DFT results

DFT-PBE predicts that TaVO4(010) [Cmmm] (10.1 Å film) has a total magnetic moment per atom of 0.3 μB/atom. DFT (r2SCAN) gives a slab model of the (0001) surface of Ni (nickel) (about 10 Å thick, with Co for the outermost Ni) a total magnetic moment per atom of 1.2 μB/atom. DFT (LDA) predicts that the (110) surface of B2 CoFe [Pm-3m] (11.9 Å film) has a total magnetic moment per atom of 2.2 μB/atom. DFT (LDA) predicts that ReAg2Cl6 [R-3] has a total magnetic moment per atom of 0.3 μB/atom. DFT-PBE predicts that L10 NiPd(110) (7.7 Å film) has a total magnetic moment per atom of 0.6 μB/atom. DFT (r2SCAN) gives FePd3 [Pmmm] a total magnetic moment per atom of 1.1 μB/atom. In the lab, FePd3 (Pm-3m) shows a saturation moment per atom of 1.147 μB (experimental moment per unit cell). WC gives VTaSe4 [Cmmm] a total magnetic moment per atom of 0.3 μB/atom. vdW-DF-C09 predicts that an ultrathin sheet of MnBi2Te4 [R-3m] (2 layers) has a total magnetic moment per atom of 0.7 μB/atom. DFT-PBEsol predicts that TiVW2O10 [Pmm2] has a total magnetic moment per atom of 0.0 μB/atom. DFT (LDA) predicts that MnVO4 [Cmmm] has a total magnetic moment per atom of 0.5 μB/atom. r2SCAN+rVV10 predicts that an ultrathin sheet of CrOCl (chromium(III) oxychloride) has a total magnetic moment per atom of 1.0 μB/atom. LAK gives MnFeTa2O8 [Cm] a total magnetic moment per atom of 0.7 μB/atom. LDA (VWN) gives an ultrathin sheet of FeCl2 (ferrous chloride) [R-3m] (3 layers) a total magnetic moment per atom of 1.3 μB/atom. DFT-PBEsol gives a slab model of the (0001) surface of Ag (silver) (about 7 Å thick, with Co for the outermost Ag) a total magnetic moment per atom of 1.2 μB/atom. DFT (LDA) gives a slab model of the (0001) surface of RuIr (about 9 Å thick ({0001} on the underlying hexagonal axes), with Co for the outermost Ir) a total magnetic moment per atom of 0.7 μB/atom. DFT-PBE predicts that IrNiCu [P3m1] has a total magnetic moment per atom of 0.2 μB/atom. DFT-PBEsol gives GdY2N3 [P-3m1] a total magnetic moment per atom of 1.2 μB/atom. DFT-PBEsol predicts that Eu4ClF7 [P-43m] has a total magnetic moment per atom of 2.3 μB/atom. DFT-PBE gives cubic CaRuO3 [Pm-3m] a total magnetic moment per atom of 0.4 μB/atom. LDA (VWN) gives Zn2CoGaN [P4/mmm] a total magnetic moment per atom of 0.1 μB/atom. DFT (r2SCAN) predicts that the (0001) surface of Fe3Sn [P63/mmc] (4.3 Å film) has a total magnetic moment per atom of 2.0 μB/atom. PW91 gives a slab model of the (111) surface of Fe (iron) (about 8 Å thick, with Ni for the outermost Fe) a total magnetic moment per atom of 2.2 μB/atom. DFT-PBEsol predicts that beta-cobalt(001) (10.4 Å film) has a total magnetic moment per atom of 1.7 μB/atom. DFT-PBE gives RhCo2Pt3 [P4/mmm] a total magnetic moment per atom of 0.8 μB/atom.